Simulation summary

Formula & Symmetry & System & Theory & Result & experiment \\
\hline
Rb2PtS2 & Immm & - & DFT (PBEsol) & lowest q = 0 optical phonon frequency ν_opt (minus sign if imaginary) 59.40 cm^-1; average ε∞ 5.550; static refractive index n(0) averaged over directions 2.356 & - \\
As₈Ga₉N & P31m, trigonal & +1.6% isotropic strain within the (101̄0) plane & DFT (PBEsol) & average volume per atom 22 A^3/atom & - \\
Rh3P3I5Br & P31m & - & r2SCAN+D3(BJ)-ATM+SOC & average volume per atom 25 A^3/atom & - \\
Mg₂O₆SbY & R3̄, rhombohedral & - & SevenNet-l3i5 (machine-learned potential) & average volume per atom 13 A^3/atom & - \\
Ta₅Zr & Cmmm, orthorhombic & - & rev-vdW-DF2 & average volume per atom 19 A^3/atom & - \\
iron monoaluminide (FeAl) & Imma, orthorhombic & +1% isotropic strain within the (001) plane & WC & density of states within about 0.2 eV of the Fermi energy 0.778 states/eV per atom; average electron speed at the Fermi level 2.987 10⁵ m/s; DOS spin polarization near EF -47.80 %; maximum local spin moment 1.966 μ_B & unstrained FeAl (Pm-3m): ordered moment = 0 μB (for Fe) \\
AsBr₅Sn₄ & C2/m, monoclinic & - & PET-OMat-S (machine-learned potential) & G_Hill 5.52 GPa; polycrystalline Young's modulus (Hill) 14.16 GPa; maximum phonon frequency at Γ (simulation cell) 156.5 cm^-1; νH 0.283; polycrystalline longitudinal elastic wave velocity vl 2.034 km/s; aggregate shear-wave velocity VS 1.119 km/s & - \\
LuNa₂S₃ScSe & Pm, monoclinic & - & DFT (PBEsol) & lowest q = 0 optical phonon frequency ν_opt (minus sign if imaginary) 81.67 cm^-1; average ε∞ 6.162; static refractive index n(0) averaged over directions 2.482 & - \\